Computed values

- Co3Be2Si (P-3m1), (10-13) surface, no spin: r²SCAN surface energy 3.2 J/m2
- cubic LiZr3Au2N (Fd-3m, no. 227): r²SCAN magnetic moment 0.0 μB/atom
- tetragonal Zr3Sb (P4_2/n, no. 86): r²SCAN formation energy -0.6 eV/atom
- tetragonal KNaTaNbO6 (P4_2mc, no. 105): the study of doping limits (r2SCAN, against HSE06's band edges) p-type doping limit above the valence-band top 1.17 eV, n-type doping limit below the conduction-band bottom -0.66 eV
- trigonal AcN2 (P3_121, no. 152): r²SCAN shear modulus 47 GPa, Young's modulus 123 GPa
- orthorhombic Cd5(SH)2S3BrCl (Cmc2_1, no. 36): HSE06+D3 formation energy -0.7 eV/atom
- rhombohedral LaMo6Te8(10-11) (R-3, no. 148): r²SCAN work function 4.4 eV
- GeSi6 (C2): HSEsol volume 20 Å³/atom
- orthorhombic Be2Al5Si2As9 (C222, no. 21), silicon-site gallium (GaSi): the study of a defect (r2SCAN, against HSE06's band edges) defect's formation energy in mid-gap, under the growth that favours it -0.16 eV
- hexagonal KNbSe2 (P-6m2, no. 187): r2SCAN+rVV10 volume 23 Å³/atom [measured: KNbSe2 (P63/mmc): volume 22.34 Å³/atom (diffraction)]
- monoclinic HgOS (P2_1, no. 4): r2SCAN+rVV10 volume 19 Å³/atom
- triclinic Sr7LuMn8Se8O48 (P1, no. 1): r2SCAN+U shear modulus 60 GPa, Young's modulus 155 GPa